Calculated properties

According to r2SCAN, LaYIrO5 (C2/m, No. 12) has a formation energy from the elements of -2.65 eV per atom.
According to r2SCAN, Sc2GaN3 (R3m) has a calculated E_g (direct) of 2.81 eV.
At the r2SCAN+rVV10 level, Pt3CTe (P2/m, No. 10) shows a formation energy from the elements of -0.07 eV per atom.
At the r2SCAN level, ScAl2N3 (Pmn2_1, No. 31) shows a net spin moment of 0.00 Bohr magnetons per atom.
At the r2SCAN level, the (10-10) facet of MgTi2Se3 (P6_3/mmc, No. 194) shows a surface formation energy of 0.62 J/m2.
According to r2SCAN, Cs2LaF5 (Pnma, No. 62) has a volume of 21.8 Å³ per atom.
According to r2SCAN, HfNbSi2 (Pmn2_1, No. 31) has a mass per unit volume of 8.45 g/cm3, a ΔE vs. competing phases of 70 meV atom⁻¹, a cohesive energy E_c of 6.26 eV per atom and a Fermi-level density of states of 0.40 per eV per atom.
According to r2SCAN, CsVF3 (P63/mmc) has a maximum magnetic moment on an individual atom of 2.16 μ_B, a magnetization of 0.00 T and an E(lowest non-FM order) − E(FM) of -164 meV per magnetic atom.
According to r2SCAN+U, FeMoO3 (R-3, No. 148) has a mass per unit volume of 5.65 g/cm3 and a ΔE vs. competing phases of 44 meV atom⁻¹.
At the r2SCAN+rVV10 level, Ag2TaSbO6 (R-3, No. 148) shows a formation energy from the elements of -1.72 eV per atom.
According to SCAN, Mn7Os2Ir2Ga (I-4m2, No. 119) has a net spin moment of 0.23 Bohr magnetons per atom.
At the r2SCAN level, TiMo2Ga (Fm-3m) shows a net spin moment of 0.41 Bohr magnetons per atom.
According to r2SCAN, SrCd2O3 (P-3m1, No. 164) has a compression modulus of 126 GPa.
At the r2SCAN level, MnFeSi (Pnma, No. 62) shows a net spin moment of 1.68 Bohr magnetons per atom.
At the HSE06 level, Be3SiB2 (P3_1, No. 144) shows a calculated E_gap of 0.75 eV.
According to r2SCAN, YCuZrS4 (Imma) has a mass per unit volume of 4.06 g/cm3, a ΔE vs. competing phases of 8 meV atom⁻¹ and a cohesive energy E_c of 5.33 eV per atom.
According to r2SCAN, Ca3TeSe2 (P63/mmc) has a volume of 28.2 Å³ per atom.
At the r2SCAN+rVV10 level, Nb3V3S8 (Pmm2) shows a net spin moment of 0.00 Bohr magnetons per atom.
According to rev-vdW-DF2, BeBr2 (Pca2_1, No. 29) has a volume of 24.4 Å³ per atom. In the lab, BeBr2 (Ibam) shows a volume of 26.77 Å³/atom (diffraction).
At the r2SCAN level, LiSc2O3 (Cmcm, No. 63) shows a compression modulus of 168 GPa.
At the r2SCAN+U level, VB2O4 (C2/c, No. 15) shows a volume of 8.0 Å³ per atom.
At the r2SCAN+U+rVV10 level, Bi2FeO5 (Pnnm) shows a mass per unit volume of 8.40 g/cm3 and a ΔE vs. competing phases of 16 meV atom⁻¹.
At the r2SCAN level, VCu2Zn (P4/mmm) shows a net spin moment of 0.00 Bohr magnetons per atom.
According to r2SCAN, Na2OsF7 (P2_1/c, No. 14) has a formation energy from the elements of -2.38 eV per atom.
According to HSE06, Li2CdGeSe4 (Pmn21) has a calculated E_gap of 2.52 eV. As measured, Li2CdGeSe4 (Pna21) has a band gap of 2.5 eV (powder, diffuse reflectance).
At the r2SCAN level, the (001) surface of KCo2S2 (I4/mmm) shows a surface formation energy of 0.40 J/m2.
At the r2SCAN+rVV10 level, Ca2SBr2 (Pnma, No. 62) shows a G-modulus of 17 GPa and an E of 44 GPa.
According to r2SCAN, Mg5Co2Ni6Zn3 (R-3m) has a compression modulus of 110 GPa.
At the r2SCAN level, BaAg4O3 (P4/mmm, No. 123) shows a volume of 16.4 Å³ per atom.
At the r2SCAN level, the (100) facet of Li8Au (I4/mmm, No. 139) shows a surface formation energy of 0.52 J/m2.
According to r2SCAN+U+rVV10, TlNiInI6 (P-1, No. 2) has a calculated E_g (direct) of 1.84 eV.
At the r2SCAN+rVV10 level, BiSc2F3 (P4/nmm, No. 129) shows a mass per unit volume of 6.47 g/cm3, a ΔE vs. competing phases of 291 meV atom⁻¹, a cohesive energy E_c of 5.12 eV per atom and a Fermi-level density of states of 0.61 per eV per atom.